| Compound | Symmetry | Case | Method | Remark | Result | experimental value |
|---|---|---|---|---|---|---|
| GdNi2Al | Pmma | - | DFT (r2SCAN) | - | average energy of a set of vacancies 1.64 eV | - |
| ordered CdSe0.5S0.5 | I-42d | - | r2SCAN+rVV10 | - | crystal density 5.23 g/cm^3; decomposition energy (negative if stable) 4 meV per atom; cohesive energy 2.86 eV atom⁻¹ | - |
| CaCu6Si2 | P4/mmm | - | DFT (r2SCAN) | - | enthalpy of formation -0.21 eV atom⁻¹ | - |
| Bi2AsSe | R-3m | - | r2SCAN+rVV10 | - | modulus of elasticity in shear 14 GPa; Young's modulus 38 GPa | - |
| CuZn3InS5 | Cm | (312) surface | DFT (r2SCAN) | - | γ_surf 0.54 J m⁻² | - |
| CuGeAsS | R3m | pair: As Ge | PET-MAD scaled to r2SCAN, in a cluster expansion on structures that the potential relaxed and DFT didn't | or higher | order–disorder transition temperature from an MLIP-based cluster expansion scaled to DFT 4000 K; T for full site disorder (MLIP-based CE, DFT-scaled) 4000 K | - |
| Ca3V2O8 | C2/m | - | hybrid DFT (HSE06) | - | calculated VBM–CBM gap 5.09 eV | Ca3V2O8 (R3c): optical gap 3.55 eV (powder, UV-vis diffuse reflectance onset) |
| In32SbP31 | P-43m | spin polarisation off | r2SCAN+rVV10 | - | crystal density 4.79 g/cm^3; cohesive energy 3.43 eV atom⁻¹ | - |
| Mn5Ge | Cmmm | - | r2SCAN+rVV10 | - | crystal density 7.04 g/cm^3; decomposition energy (negative if stable) 19 meV per atom; cohesive energy 3.67 eV atom⁻¹; total DOS at the Fermi energy 0.56 per eV per atom | - |
| Pd15AuSb4 | P4/mmm | - | DFT (r2SCAN) | - | modulus of elasticity in shear 50 GPa; Young's modulus 135 GPa | - |
| Li2PdBr4 | C2/m | - | hybrid DFT (HSE06) | - | calculated minimum direct energy gap 2.19 eV | - |
| Sc5Sb4S | I4/mmm | - | r2SCAN+rVV10 | - | elongation of the equilibrium crystal habit 1.01; degree of flatness of the equilibrium particle shape 1; proportion of the equilibrium particle surface occupied by the dominant facet type 67 %; mean surface energy of the equilibrium morphology 0.632 J m⁻²; formation energy at a particle size of 5 nm -1.146 eV atom⁻¹; particle sphericity from the Wulff construction 0.81 | - |
| Ca7InV8O16 | C2 | - | hybrid DFT (HSE06) | - | enthalpy of formation -2.57 eV atom⁻¹ | - |
| HfTaN2 | Pbcm | - | DFT (r2SCAN) | - | enthalpy of formation -1.55 eV atom⁻¹ | - |
| Pa15NbN16 | Im-3m | spin polarisation off | DFT (r2SCAN) | - | crystal density 13.25 g/cm^3; cohesive energy 7.27 eV atom⁻¹; total DOS at the Fermi energy 0.422 per eV per atom | - |
| (114) Ce2NiGa10 surface | I4/mmm | - | DFT (r2SCAN) | - | γ_surf 0.91 J m⁻² | - |